Simulation summary

Experiment gives Sb2O3 (phase not stated) a band gap of 4.2 eV.
Q: What does hybrid DFT (HSE06) give for Sb2O3 in P21/c?
A: The calculated band gap is 4.0 eV.

Q: What does hybrid DFT (HSE06) give for beryllium aluminum hydride (BeAlH5) in #4?
A: The net magnetic moment is 0.0 μB per atom.

Task: estimate the r²SCAN+rVV10 result for NdYSnS in I41md.
Answer: volume 27 Å³ per atom

Task: estimate the DFT (r2SCAN) result for rubidium gadolinium palladium oxide (RbGdPdO3) in #12.
Answer: net magnetic moment 0.0 μB per atom

Task: estimate the DFT (r2SCAN) result for Ba2NiH5 in I4mm.
Answer: net magnetic moment 0.0 μB per atom

Q: What does r²SCAN+rVV10 give for MnOF2·2H2O in #12?
A: The formation energy is -1.6 eV per atom.

Experiment gives MgAgSb (I-4c2) a band gap of 0.16 eV (estimate from experiment).
Task: estimate the DFT (PBE) result for magnesium silver antimonide (MgAgSb) in #63 (compare: mixture).
Answer: band gap in PBE 0.00 eV

Q: What does r²SCAN+rVV10 give for NaAlS2 in Pna21?
A: The volume is 22 Å³ per atom.

Q: What does hybrid DFT (HSE06) give for SbCNCl6 in #79?
A: The calculated least direct gap is 3.41 eV.

Task: estimate the r²SCAN+U result for potassium manganese chloride (KMnCl3) in #62.
Answer: calculated least direct gap 4.83 eV

Q: What does DFT (PBE) give for K2UO4 in I4/mmm?
A: The net magnetic moment is 0.0 μB per atom.

Task: estimate the DFT (r2SCAN) result for calcium terbium magnesium silicide (CaTb3MgSi3) in #162.
Answer: volume 24 Å³ per atom

Q: What does hybrid DFT (HSE06) give for lanthanum bismuth fluoride (LaBiF6) in #6?
A: The net magnetic moment is 0.0 μB per atom.

Task: estimate the r²SCAN+rVV10 result for silver tin telluride (AgSn3Te4) in #221.
Answer: formation energy -0.2 eV per atom

Task: estimate the DFT (r2SCAN) result for cobalt iron nitride (CoFeN2) in #122.
Answer: volume 10 Å³ per atom

Q: What does r²SCAN+rVV10 give for MnFe3Ge2 in P-3m1?
A: The density is 8.31 g/cm³, the energy above competing phases is 126 meV/atom, the cohesive energy is 4.40 eV/atom and the states at Fermi level is 0.71 per eV per atom.